Simulation summary

Crystal & Symmetry & Case & expt. & Method & Electron effective mass [electron masses] \\
\hline
Zn$_2$Mg$_2$SSe$_2$Te & Fmm2 & 1 + 1 superlattice & - & GGA-PBE & 0.15 \\
anatase-type ZrO$_2$ & I4$_1$/amd & - & - & GGA-PBEsol & 0.61 \\
4H-ZnS & - & - & ZnS (F-43m): electron mass = 0.2 m_e (infrared cyclotron resonance in pulsed fields) & GGA-PBE & 0.17 \\
CdHg2Zn3S6 & Cm & - & - & GGA-PBEsol & 0.09 \\